1. Ni3Au4 (space group I4/mmm, tetragonal), -2.4% uniaxial deformation along [100]: DFT-r2SCAN net magnetic moment 0.18 μB/atom
2. CuMnZrS4 (space group Imma, orthorhombic): DFT-PBEsol net magnetic moment 0.49 μB/atom
3. UAsSb (space group P4/nmm, tetragonal): DFT-r2SCAN net magnetic moment 0.00 μB/atom
4. MnNi2Ga (space group P4/mmm, tetragonal): DFT-HSE06 net magnetic moment 1.22 μB/atom; vs expt.: MnNi2Ga (Fm-3m): saturation moment per atom 1.04 μB
5. antifluorite K2ReCl6: HSE12 (remark: not the ground state) net magnetic moment 0.33 μB/atom
6. Mn2Co2Al7 (space group C2/m): DFT-r2SCAN net magnetic moment 0.60 μB/atom
7. TiIrCoPt (space group F-43m): r²SCAN+rVV10 net magnetic moment 0.44 μB/atom
8. CdCrF6 (space group R-3, rhombohedral): HLE16 net magnetic moment 0.25 μB/atom
9. MnBiO3 (space group Pm-3m, cubic): DFT-HSE06 net magnetic moment 0.79 μB/atom; vs expt.: MnBiO3 (monoclinic distorted perovskite, C2/c): saturation moment per atom 0.784 μB (magnetization)
10. Fe2CoGe (space group F-43m), +2% biaxial strain in the (110) plane: DFT-r2SCAN net magnetic moment 1.52 μB/atom; vs expt.: unstrained Fe2CoGe (F-43m): saturation moment per atom 1.35 μB (polycrystal, 5 K, SQUID magnetometry at 5 T)
11. Fe3Al (space group Fm-3m, cubic), +0.75% uniaxial deformation along [110]: DFT-r2SCAN (remark: doubtful: the cells may differ in a second way, such as a distortion that only some of them made, so their differences needn't come from the stated change) net magnetic moment 1.84 μB/atom; vs expt.: unstrained Fe3Al (Fm-3m): saturation moment per atom 1.3 μB
12. TlNiAlF6 (space group P312), +3.6% biaxial strain in the (0001) plane, other dimensions held: DFT-HSE06 net magnetic moment 0.22 μB/atom
13. Fe5Ni7 (space group Cmmm, orthorhombic): DFT-PBEsol net magnetic moment 1.40 μB/atom
14. CoPdNi4 (space group C2/m), -3% uniaxial strain along [100]: DFT-HSE06 (remark: doubtful: the cells may be in different spin or electronic states, so their differences needn't come from the stated change) net magnetic moment 0.92 μB/atom
15. Ce2PdIn8 (space group P4/mmm, tetragonal): vdW-DF2 net magnetic moment 0.15 μB/atom
16. Mg2MoInO6 (space group R3, rhombohedral): PBEsol+U net magnetic moment 0.10 μB/atom
17. Mo3Co4Sn2 (space group P-3m1), +3.38% shear strain between [1-100] and [0001]: HISS net magnetic moment 0.86 μB/atom
18. Cu2MnSnS4 (space group Fmm2, orthorhombic): DFT-HSE06 net magnetic moment 0.00 μB/atom; vs expt.: Cu2MnSnS4 (I-42m): saturation moment per atom 0.5875 μB (in a saturating field, 1.4 K, vibrating-sample magnetometry)
19. C4H14Br2CoN2O6 (space group P21/c, monoclinic), using the C4H14Cl2CoN2O6 cell parameters: DFT-PBEsol net magnetic moment 0.10 μB/atom
20. Mg2CuFeO3Se (space group P4/nmm): DFT-HSE06 net magnetic moment 0.62 μB/atom
21. MnPt2Ni3 (space group Pmmm), at 4 GPa: TM net magnetic moment 1.03 μB/atom
22. Co3Ni (space group I4/mmm, tetragonal): DFT-r2SCAN net magnetic moment 1.53 μB/atom
23. TaCr3S8 (space group R-3m), spins parallel: DFT-PBEsol net magnetic moment 0.57 μB/atom
24. Ti3RuCoCu (space group I4/mmm, tetragonal), under biaxial strain of +0.75% in the (001) plane: DFT-r2SCAN net magnetic moment 0.07 μB/atom